First-principles data

Within PBE, Ru2PdPtSi2 (space group P-6m2, No. 187) is found to have a formation energy from the elements of -0.31 eV atom⁻¹.
In the lab, HfN (Fm-3m) shows a shear modulus of 202 GPa (cubic), a Young's modulus of 530 GPa (fcc), a C11 of 679 GPa (295 K, neutron scattering) and a C12 of 119 GPa (295 K, neutron scattering). Within PBEsol, rock-salt hafnium(III) nitride (space group Fm-3m, No. 225) is found to have a DOS within ~0.2 eV of EF of 0.300 states/eV per atom, an avg. Fermi velocity vF of 11.01 10⁵ m/s, a polycrystalline shear modulus in the Voigt-Reuss-Hill approximation of 171.5 GPa, a polycrystalline Young's modulus (Hill) of 430.2 GPa, an elastic stiffness constant C11 of 650.2 GPa and an elastic stiffness constant C12 of 112.7 GPa.
Within PBE+D3, ZnGeN2 (space group R3m) is found to have a bulk modulus of 146 GPa.
Within r2SCAN, CdMg2ZnS3Se (space group Cm) is found to have a mh* (harmonic average over directions) of 0.556 m0.
NbW6 (space group Fmmm, No. 69) (-3% [100] uniaxial strain) was studied in LAK, where its calculated bandgap energy equals 0.00 eV.
KLaTe2 (space group R-3m) (-1% uniaxial strain along [1-100]) was studied in PBEsol+D3, where its calculated bandgap energy equals 1.46 eV.
ordered Mg0.5Zn0.5Se (space group R3m, No. 160) (+3% [0001] uniaxial strain) was studied in PBE, where its cell volume per atom equals 25.6 Å³/atom.
Within PBE+D3(BJ), InAlAsBi (space group Pmm2, No. 25) is found to have a formation energy from the elements of -0.05 eV atom⁻¹.